First-principles data

Crystal  Space group  Functional  Computed band gap [eV]  experiment
RbNaS  #129  DFT-HSE06  3.5  -
YNiP  #194  DFT-r2SCAN  0.0  -
InGaS3  #9  DFT-HSE06  3.0  InGaS3 (P61): band gap 2.73 eV (imaging spectroscopic ellipsometry)
YAlO3  #74  DFT-r2SCAN  5.0  -